First-principles data

compound, symmetry, theory, remark, volume [Å³ per atom], expt.
As1 B4 Sb3, #215, DFT-LDA, -, 16.4, -
K4 O4 Pb1, #2, AM05, -, 21.1, volume 20.79 Å³/atom (diffraction)
Mg5 Pb1, #189, EAM (force field), -, 23.6, -
ZrV2O6H2, P-3m1, MACE-MPA-0+D3(BJ) (machine-learned potential), doubtful: it relaxed to a cell whose proportions differ from the given one's by over 8%, 17.0, -
ScGeSi, F222, GGA-PBE, -, 18.8, -
Pb3 S1 Se1 Te1, #107, PET-OMat-S (machine-learned potential), -, 31.4, -
In2 Te3, #166, PBE+D3(BJ), -, 29.7, In2 Te3 (F-43m): volume 35.18 Å³/atom (diffraction)
Ni1 Si1, #59, GGA-PBEsol, -, 11.3, Ni1 Si1 (Pnma): volume 12.09 Å³/atom (diffraction)
Gd1 O1, #216, MACE-MPA-0 (machine-learned potential), not the ground state, 19.3, -
β-MgPd3, -, EAM (force field), -, 16.0, -
LiAlI4, P-4m2, PBE+D3(BJ), -, 33.2, -
Al1 In1 Se4 Zn1, #82, GGA-PBE, -, 26.5, -
zinc-blende InSb, F-43m, r2SCAN+D4, -, 34.8, volume 33.98 Å³/atom (diffraction)
Ir1 Mo1 O5, #38, PET-MAD-S 1.6 (machine-learned potential), -, 12.9, -
WNb3O8, Pmmm, MACE-MPA-0 (machine-learned potential), -, 12.3, -
InGaTe2, R-3m, GGA-PBEsol, -, 26.6, -